DFT results

[HSE06] Ni3Cu in R-3m: electronic DOS in a window of about ±0.2 eV centered on the Fermi energy = 0.227 states/eV per atom, degree of spin polarisation around E_F = -7.43 %, max. atomic spin moment m_s = 1.031 Bohr magnetons
[TM] Ti3Ni4Ge2Si2 in Immm: electronic DOS in a window of about ±0.4 eV centered on the Fermi energy = 0.544 states/eV per atom
[r2SCAN] CrIr5Zn3 in Imm2, No. 44: ρ = 16.08 g/cc, ⟨d_NN⟩ = 2.633 angstrom, lattice parameter a = 3.787 angstrom, lattice parameter b = 8.283 angstrom, c lattice constant = 7.963 angstrom, average distance between Ir and its 12 nearest neighbours = 2.700 angstrom
[r2SCAN] Pd2PtZn3Zr3 in P-62m, No. 189, (10-10) surface, film thickness 12.3 Å: electron work function = 3.92 eV
[HSE12s] C5HfTa3W in I4mm, No. 107, (1 1 0) surface, film thickness 6.7 Å: electronic DOS in a window of about ±0.2 eV centered on the Fermi energy = 0.285 states/eV per atom
[WC] NbVB in I4/mmm, (001) surface, 6.5 Å film (remark: doubtful: it includes the strain energy of another functional's geometry): surface energy σ = 3.13 J/m^2
[SevenNet-l3i5 (machine-learned potential)] Co3FeY2 in P6_3/mmc, No. 194 (remark: without LO-TO splitting): highest-frequency Γ mode without LO–TO splitting = 222 cm⁻¹
[DD-PBE0] chalcopyrite MgP2Si: calculated maximum gap around the Fermi energy = 2.022 eV, calculated HOMO-LUMO gap = 2.022 eV [observed: band gap 2.34 eV (chalcopyrite, UV-vis-NIR transmittance)]
[BEEF-vdW] ordered NbRhAs0.75P0.25 in Pm, No. 6: volume per atom = 15.4 A^3/atom
[HSE06] O5Sr2Ti2 in P4/mmm, No. 123, neutral O-site vacancy (site 1 of 2), 36-atom host supercell, chemical potentials taken from the elemental phases (remark: doubtful: it includes the strain energy of another functional's geometry): formation energy = 5.04 eV
[PBEsol] Li2NiO3 in C2/m, No. 12, (0 1 0) surface, film thickness 12.6 Å: magnetic moment per atom = 0.11 μB per atom
[PET-OMat-S (machine-learned potential)] NbSiY in I4/mmm, No. 139: arithmetic mean of the Voigt and Reuss shear moduli = 46.95 GPa, E_Hill = 122.1 GPa, elastic modulus C11 = 143.6 GPa, elastic modulus C12 = 115.2 GPa, elastic modulus C13 = 57.59 GPa, elastic modulus C33 = 173.6 GPa
[r2SCAN+SOC] Nb5Au in Cmmm: volume per atom = 17.7 A^3/atom
[r2SCAN] AuNi2Zn in P4/mmm, No. 123: electronic DOS in a window of about ±0.4 eV centered on the Fermi energy = 0.723 states/eV per atom, degree of spin polarisation around E_F = -57.56 %, arithmetic mean of the Voigt and Reuss shear moduli = 67.82 GPa, E_Hill = 180.5 GPa, elastic modulus C11 = 236.6 GPa, elastic modulus C12 = 140.5 GPa
[HSE06] ordered Ga0.75Al0.25P in C222_1, No. 20, In-on-Ga substitution (site 1 of 2), site fraction 1/12 (remark: doubtful: it includes the strain energy of another functional's geometry): substitution energy = 0.51 eV
[PBEsol] ZrRu2Si2, (100) film, about 8 Å thick (on the ordered crystal's own axes), with Co for the outermost Ru: ⟨d_NN⟩ = 2.365 angstrom, thickness d from the bottommost to the topmost atom = 6.128 angstrom, nearest-neighbour separation between a substitutional atom and the host film = 2.208 angstrom
[r2SCAN] SiTa3 in P1, No. 1, Nb-on-Ta substitution (4-fold site), site fraction 1/24: lattice parameter a = 5.117 angstrom, lattice parameter b = 7.691 angstrom, c lattice constant = 7.693 angstrom, average distance from the impurity site to the 4 nearest atoms = 2.632 angstrom, change in cell volume per atom = 0.069 %
[r2SCAN+SOC] Ag2GeHgS3Se in Cm, No. 8, (0 1 0) surface, film thickness 7.9 Å (remark: doubtful: it includes the strain energy of another functional's geometry): surface energy σ = 0.31 J/m^2
[EAM (force field)] CoCu6Ni3Pt2 in Cm, No. 8: arithmetic mean of the Voigt and Reuss shear moduli = 58.82 GPa, E_Hill = 157.6 GPa, highest zone-center phonon frequency of the computed cell = 291.6 cm⁻¹, mixing energy relative to PtNi2Cu3 and PtCo2Cu3 in the Amm2 structure = 0.179 meV atom⁻¹, Voigt-Reuss-Hill Poisson ratio ν_VRH = 0.340, longitudinal wave speed c_L in a polycrystal = 4.494 km/s
[MACE-MPA-0 (machine-learned potential)] BiCoLa3 in I4/mcm, No. 140, (1 0 0) surface, film thickness 14.9 Å (remark: doubtful): surface energy σ = 0.68 J/m^2
[r2SCAN] Ge2Zr3 in P4/mbm, No. 127, Hf-on-Zr substitution (6-fold site), 8.33% Hf doping: electronic DOS in a window of about ±0.4 eV centered on the Fermi energy = 0.682 states/eV per atom
[PBEsol] AgF12Nb2, 2D sheet: electron work function = 8.38 eV
[MS-B86bl] BaRh2In9 in P6/mmm, Ag substituting for Rh, 1 in 4: electronic DOS in a window of about ±0.4 eV centered on the Fermi energy = 0.369 states/eV per atom
[r2SCAN] BiGeSe2Y4 in P2/m, No. 10, neutral native Se interstitial, 32-atom supercell: electronic DOS in a window of about ±0.4 eV centered on the Fermi energy = 0.264 states/eV per atom
[HISS] Cs2TlVSe4 in I-42m, (100) surface, 12.7 Å film: calculated E_g = 2.54 eV
[SG4] O4SiZr in I4_1/amd, No. 141, Ge-on-Si substitution, site fraction 1/6: substitution energy = 3.67 eV
[PBEsol] CoNiZn2 in Fm-3m, No. 225, Fe-on-Ni substitution, site fraction 1/8: substitution energy = 0.84 eV
[HISS] AgAu2In2Sn in P-4m2, No. 115, Zn-on-Au substitution, site fraction 1/8: electronic DOS in a window of about ±0.4 eV centered on the Fermi energy = 0.301 states/eV per atom
[r2SCAN] NiRh4 in I4/mmm, No. 139, neutral C interstitial, supercell of 25 atoms, under rhodium-rich conditions: formation energy = 0.67 eV
[PBEsol] Ba2TaAs3 in Cmcm, neutral As-on-Ta antisite, 24-atom cell: electronic DOS in a window of about ±0.4 eV centered on the Fermi energy = 0.281 states/eV per atom
[HISS] ordered In0.5Ga0.5S0.5Te0.5 in R3m, No. 160, 2D sheet, layer count 2 (remark: doubtful): EA = 4.68 eV
[HSE06] Mg2NiO4 in Imma, No. 74, Pd-on-Ni substitution, site fraction 1/8: calculated maximum gap around the Fermi energy = 1.995 eV, calculated HOMO-LUMO gap = 1.995 eV